Simulation summary

| Formula | Space group | Case | expt. | Method | Remark | Maximum zone-center phonon frequency (no LO-TO splitting) [cm^-1] |
|---|---|---|---|---|---|---|
| tetragonal Hf1 Ni5 Sc4 | P4/mmm | - | - | MACE-MPA-0 (machine-learned potential) | without LO-TO splitting | 228 |
| Ti2CoNiSi2 | R3m | - | - | PET-OMat-S (machine-learned potential) | without LO-TO splitting | 320 |
| tetragonal Ba1 Cu1 Ge2 Zn1 | I4̄m2 | - | - | PET-OMat-S (machine-learned potential) | without LO-TO splitting | 183 |
| Cs4MoS4 | P-43m | - | - | MACE-MPA-0 (machine-learned potential) | without LO-TO splitting | 318 |
| trigonal Bi1 O6 Ru2 | P3̄1m | - | - | PBEsol | without LO-TO splitting | 591 |
| tetragonal Cr1 N3 Ti2 | I4/mmm | - | - | PBEsol | without LO-TO splitting | 644 |
| tetragonal Cu2 Ga1 O2 Se2 Y1 | P4mm | - | - | MACE-MPA-0 (machine-learned potential) | without LO-TO splitting | 468 |
| Al2BAs3 | Imm2 | +1.5% shear strain between [001] and [100] | - | PBEsol | without LO-TO splitting | 598 |
| tetragonal Hg2 Sb1 Zr1 | I4̄m2 | - | - | PET-OMAD-S (machine-learned potential) | without LO-TO splitting | 138 |
| orthorhombic Bi1 In1 Sb2 Te6 | Imm2 | - | - | PET-OMat-S (machine-learned potential) | without LO-TO splitting | 135 |
| tetragonal Al1 Cr1 Lu2 O6 | P4/mmm | - | - | PBEsol | not the ground state; without LO-TO splitting | 865 |
| rhombohedral Bi2 Cu3 K1 Rb2 | R3̄m | - | - | MACE-MPA-0 (machine-learned potential) | without LO-TO splitting | 197 |
| orthorhombic Ba1 Cu1 Ga2 | Cmcm | - | - | PBEsol | without LO-TO splitting | 212 |
| monoclinic Cr1 Ga6 Zn6 | C2/m | - | - | MACE-MPA-0 (machine-learned potential) | without LO-TO splitting | 212 |
| tetragonal As1 Ga1 N4 Sb4 | I4̄m2 | - | - | PET-MAD-S 1.6 (machine-learned potential) | without LO-TO splitting | 644 |
| monoclinic C₂H₆O₆ | P2₁/c | under 1.5 GPa pressure | C2H6O6 (P21/c) at ambient pressure: highest zone-centre phonon = 3498 cm⁻¹ (295 K, polarized infrared reflectance) | HSE06+D3 | without LO-TO splitting | 3185 |